Compound, Space group, System, Functional, Remark, Mean atomic volume [Å³ per atom], measured
tetragonal SiU3, -, -, MACE-MPA-0 (machine-learned potential), -, 18.9, volume = 19.77 Å³/atom (diffraction)
C8H9BrN2O3, P-1, -, r2SCAN+D4, -, 10.6, "volume = 10.96 Å³/atom (298 K, diffraction)"
Be2S4TeZn3, R3m, -, PET-OMAD-S (machine-learned potential), -, 18.8, -
MnAu2, C2/m, -, SevenNet-0 (machine-learned potential), doubtful: it relaxed to a cell whose proportions differ from the given one's by over 8%, 17.0, -
HgMgTe4Zn2, Amm2, -, DFT-PBEsol, -, 30.7, -
C2HgN2Se2, P2_1/c, -, PET-MAD-S 1.6+D3(BJ) (machine-learned potential), -, 21.3, -
PtSn2Te6, P-3m1, ε_biax = -1.2% in the (10-10) plane, rev-vdW-DF2, -, 28.6, -
MgMoO6Te, P2_12_12, ε_biax = +3% in the (001) plane, rev-vdW-DF2, -, 13.8, "unstrained MgMoO6Te (P21212): volume = 13.12 Å³/atom (296 K, diffraction)"
CaFH, P-43m, -, SCAN+rVV10, -, 13.3, -
Nb2S7SeSn2, P3m1, at 1 GPa, rVV10, -, 21.6, -
AgAlPtRh, F-43m, -, TM, -, 14.9, -
Nb5WC3N3, P3m1, -, DFT-r2SCAN, -, 11.0, -